Calculated properties

Task: estimate the DFT-r2SCAN result for cubic ZrO2.
Answer: lattice constant a 5.089 Å, density 6.209 g/cm³, mean distance to the nearest neighbour 2.204 Å and shortest distance from Zr to another atom 2.204 Å
Experimentally, it has a = 5.08 Å (fluorite) and a density of 5.89 g/cm³ (cubic, single crystal).

Q: What does DFT-PBEsol give for orthorhombic ordered In0.5Al0.5P0.25As0.75 (space group Pmm2)?
A: The lattice constant a is 4.111 Å, the lattice constant b is 8.251 Å, the lattice constant c is 5.824 Å, the density is 4.535 g/cm³ and the mean distance to the nearest neighbour is 2.472 Å.

Task: estimate the DFT-PBEsol result for rhombohedral ordered Hf0.6Zr0.4O2 (space group R-3m) (P = 12 GPa).
Answer: lattice constant a 3.514 Å, lattice constant c 43.04 Å, density 9.501 g/cm³, mean distance to the nearest neighbour 2.144 Å, shortest distance from O to its first shell of neighbours 2.136 Å and longest distance from O to its first shell of neighbours 2.170 Å

Task: estimate the PBE+U result for MnNi3Cr8O16 (space group Pmm2).
Answer: lattice constant a 6.040 Å, lattice constant b 6.072 Å and lattice constant c 8.348 Å

Task: estimate the DFT-PBEsol result for rhombohedral HgGeO3 (space group R32) (P = 12 GPa).
Answer: lattice constant a 5.415 Å, lattice constant c 13.03 Å, density 9.676 g/cm³, mean distance to the nearest neighbour 1.954 Å, shortest distance from Hg to its first shell of neighbours 2.151 Å and longest distance from Hg to its first shell of neighbours 2.151 Å

Task: estimate the r²SCAN+D3(BJ) result for trigonal In2Ga2N3As (space group P3m1) (P = 1 GPa).
Answer: lattice constant a 3.210 Å, lattice constant c 14.21 Å, density 6.363 g/cm³, mean distance to the nearest neighbour 2.072 Å, shortest distance from N to its first shell of neighbours 1.938 Å and longest distance from N to its first shell of neighbours 2.164 Å

Task: estimate the DFT-PBE result for hexagonal MoN (space group P6_3/mmc) (biaxial ε∥ = +1.6%, (0001) plane).
Answer: lattice constant a 2.904 Å, lattice constant c 11.29 Å, density 8.858 g/cm³, mean distance to the nearest neighbour 2.177 Å, shortest distance from N to its first shell of neighbours 2.162 Å and longest distance from N to its first shell of neighbours 2.221 Å
When unstrained MoN (hexagonal) is measured, the density is 9.2 g/cm³ (298 K).

Q: What does DFT-PBEsol give for tetragonal La2TiGaO6 (space group P4/mmm) (P = 5 GPa)?
A: The lattice constant a is 3.856 Å, the lattice constant c is 7.728 Å, the density is 7.101 g/cm³ and the mean distance to the nearest neighbour is 2.079 Å.

Q: What does DFT-PBE give for hexagonal MgCoC (space group P6_222)?
A: The lattice constant a is 4.897 Å and the lattice constant c is 8.946 Å.

Q: What does DFT-PBEsol give for a sheet of NiI2 (remark: not the ground state)?
A: The lattice constant a is 3.881 Å, the mean distance to the nearest neighbour is 2.689 Å and the height between the outermost atoms is 2.975 Å.

Task: estimate the DFT-PBEsol result for Li2La2Ti3O10 (space group I4/mmm).
Answer: lattice constant a 3.837 Å, lattice constant c 26.25 Å, density 5.116 g/cm³, mean distance to the nearest neighbour 1.975 Å, shortest distance from Li to its first shell of neighbours 2.021 Å and longest distance from Li to its first shell of neighbours 2.021 Å
When it is measured, a = 3.83, c = 26.56 Å (powder X-ray diffraction).

Task: estimate the DFT-PBE result for orthorhombic Tb2Y4Ni2Ga (space group Immm).
Answer: lattice constant a 9.292 Å, lattice constant b 9.628 Å and lattice constant c 9.975 Å